Simulation summary

formula & symmetry & case & theory & remark & result & measured \\
\hline
YNiIn & P$\bar{6}$2m & - & r2SCAN meta-GGA & - & 300 K resistivity of 8-nm-wide square nanowires from r2SCAN, corrected for spin-orbit interaction where applicable 31.3 μΩ·cm; Drude momentum relaxation time of electrons at 300 K in r2SCAN, with any spin-orbit coupling correction included 7.3 fs; phonon-limited resistivity at 77 K from the Ziman formula (r2SCAN, including any spin-orbit correction) 8.57 μΩ·cm; intraband plasma energy at the r2SCAN level 3.77 eV; d ln ρ$_e$-ph/dT at T = 300 K (r2SCAN, SOC-corrected where applicable) 0.352 % per K; resistivity anisotropy ρ$_{max}$/ρ$_{min}$ (r2SCAN, with any spin-orbit correction) 2.60 & - \\
TlPd$_2$Se$_3$ & P$\bar{3}$m1 & - & r2SCAN meta-GGA & - & formation enthalpy -0.46 eV atom⁻¹ & - \\
Pr$_2$Rh$_2$Cu & Cmce & - & r2SCAN meta-GGA & - & compression modulus 103 GPa & - \\
Bi$_2$NiO$_6$ & P312 & - & r2SCAN+U & - & calculated density 8.16 g/cm³; decomposition energy (negative if stable) 92 meV per atom & - \\
Mg$_2$InSbO$_6$ & R3 & - & r2SCAN meta-GGA & - & compression modulus 167 GPa & - \\
AlMoO$_3$ & P2$_1$/c & - & r2SCAN+U & - & MFP above which phonons contribute half of κ$_L$ at 300 K from the Boltzmann transport equation with r²SCAN+U 64.2 nm; 4-phonon to total scattering rate ratio τ$_{4ph}$⁻¹/τ$_{tot}$⁻¹ for heat-carrying modes (phonon BTE, r2SCAN+U, 300 K) 2.2 % & - \\
CuAuSe3 & C2/c & - & r2SCAN meta-GGA & - & calculated density 6.73 g/cm³; decomposition energy (negative if stable) 135 meV per atom; cohesive energy per atom 2.98 eV atom⁻¹; N(E$_F$) 0.15 per eV per atom & - \\
Ta$_3$NbS$_6$ & P6$_3$22 & - & r2SCAN meta-GGA & - & calculated density 7.47 g/cm³; decomposition energy (negative if stable) -22 meV per atom; cohesive energy per atom 6.08 eV atom⁻¹ & - \\
Th$_5$BS$_4$ & I4/m & - & r2SCAN meta-GGA & - & shear modulus 51 GPa; Young's modulus (Y) 134 GPa & - \\
GaAl$_2$N$_3$ & Cm & - & HSE06 hybrid DFT & - & computed minimum direct energy gap 4.71 eV; computed E$_g$ (with SOC) 4.71 eV; calculated density 4.28 g/cm³; decomposition energy (negative if stable) 6 meV per atom & GaAl2N3 (alloy, P63mc): band gap 4.87 eV (film, optical transmittance and reflectance) \\
LaIrSn & P$\bar{6}$2m & - & r2SCAN meta-GGA & - & width of the photon-energy range with indefinite permittivity 0.00 eV; chroma 4; L* colour parameter 75; a* 3; yellowness (b*) -3; smallest principal value of ħω_p 2.62 eV & - \\
Ta$_3$SiN$_4$ & Pm$\bar{3}$m & - & r2SCAN meta-GGA & - & cell volume per atom 10.6 Å³/atom & - \\
SmCuSn & P6$_3$/mmc & - & r2SCAN meta-GGA & - & width of the photon-energy range with indefinite permittivity 0.11 eV; chroma 12; L* colour parameter 71; a* 6; yellowness (b*) 11; smallest principal value of ħω_p 1.98 eV & - \\
TaMoN & P4/nmm & - & r2SCAN meta-GGA & - & resistivity ρ at 300 K 12.4 μΩ·cm & - \\
MoTe2 & R3m & temperature: 900, bands: hse06, doping: 21 & r2SCAN's bands fitted to HSE06's (with spin-orbit coupling) & - & E$_g$ used (HSE06+SOC, < 0 for band overlap) 0.87 eV & - \\
Ni7GaAs2 & I4/mmm & - & r2SCAN meta-GGA & - & calculated density 8.50 g/cm³; decomposition energy (negative if stable) 23 meV per atom; cohesive energy per atom 4.37 eV atom⁻¹; N(E$_F$) 0.35 per eV per atom & - \\
SmZrSn & P4/nmm & - & r2SCAN meta-GGA & - & shear modulus 38 GPa; Young's modulus (Y) 97 GPa & - \\
cubic antiperovskite La$_3$AlN & - & - & r2SCAN+rVV10 & - & compression modulus 71 GPa & - \\
Cs$_{12}$S$_3$I$_5$ & P$\bar{6}$2m & - & r2SCAN+rVV10 & - & calculated density 3.52 g/cm³; decomposition energy (negative if stable) 65 meV per atom; cohesive energy per atom 2.69 eV atom⁻¹; N(E$_F$) 0.16 per eV per atom & - \\
MnRuP & Pnma & - & r2SCAN meta-GGA & - & cell volume per atom 13.5 Å³/atom & - \\
RePO5 & C2/c & - & r2SCAN meta-GGA & - & largest site-resolved magnetic moment 0.37 Bohr magnetons; saturation magnetic polarisation J$_s$ 0.00 T; E(lowest non-FM order) − E(FM) -19 meV per magnetic atom & - \\
Ag$_2$Al$_2$TeS$_3$ & C2 & - & Boltzmann equation in r2SCAN & - & relative coherence contribution to the lattice thermal conductivity at 300 K (BTE, r2SCAN) 17.53 %; r2SCAN Boltzmann-transport lattice thermal conductivity anisotropy (highest/lowest direction) at 300 K 1.14; κ$_{lat}$ along the lowest-conductivity axis (T = 300 K, BTE, r²SCAN) 0.74 W/mK; ⟨Γ/ω⟩ (phonon BTE, r2SCAN, 300 K) 4.66 %; Tr(κ$_L$)/3 at 300 K from DFT (r2SCAN) and the Boltzmann transport equation 0.78 W/mK; direction-averaged κ$_L$ (r2SCAN, 300 K, 20 nm grains) 0.52 W/mK & - \\
CsPbI3 & Pnma & - & HSE06+D3 & - & cell volume per atom 42.7 Å³/atom & volume 47.46 Å³/atom (295 K, diffraction) \\
Sc$_2$SnTe$_4$ & C2/m & - & r2SCAN meta-GGA & - & formation enthalpy -1.07 eV atom⁻¹ & - \\
CsErS$_2$ & R$\bar{3}$m & - & a model fitted to full electron-phonon transport (PBEsol, on bands fitted to HSE06's) & - & highest direction-averaged hole power factor (PF), modeled by a fit to full matrix elements 4.1 μW/(cm K²) & - \\
L12 TiPt3 & Pm-3m & - & r2SCAN meta-GGA & - & shear modulus 117 GPa; Young's modulus (Y) 306 GPa & - \\
Zn$_3$Al$_2$Te$_6$(10$\bar{1}$0) & R3 & - & r2SCAN+rVV10 & may be polar & surface energy σ 0.53 J/m2 & - \\
Ba$_5$V$_3$O$_{13}$ & P6$_3$/m & - & r2SCAN meta-GGA & - & shear modulus 26 GPa; Young's modulus (Y) 70 GPa & - \\
Ga$_5$As$_3$Te$_3$ & Pmm2 & - & a learned potential, harmonic, on a structure that the potential relaxed and DFT didn't & - & wavenumber of the lowest-lying q = 0 optical phonon computed with an ML potential (negative for an unstable mode) 33 cm^-1; highest Γ-point phonon frequency without LO-TO splitting (machine-learning potential) 274 cm^-1; lowest cell-doubling zone-boundary phonon frequency (MLIP, imaginary modes shown as negative) 21 cm^-1; wavenumber of the largest imaginary mode from a machine-learned force field (written as negative, 0 if absent) 0 cm^-1; upper limit of the phonon spectrum predicted by an ML potential 284 cm^-1; mean phonon frequency ⟨ω⟩ (MLIP) 159 cm^-1 & - \\
MgBe$_2$N$_2$(001) & I4/mcm & - & r2SCAN+rVV10 & perhaps lowered by a distortion & surface energy σ 2.02 J/m2 & - \\
SrBi$_2$Te$_4$ & R$\bar{3}$m & - & HSE06 hybrid DFT & - & computed band gap 1.12 eV & - \\
Ca$_5$Si$_2$N$_6$ & C2/m & - & r2SCAN meta-GGA & - & calculated density 3.08 g/cm³; decomposition energy (negative if stable) -30 meV per atom; cohesive energy per atom 5.08 eV atom⁻¹ & - \\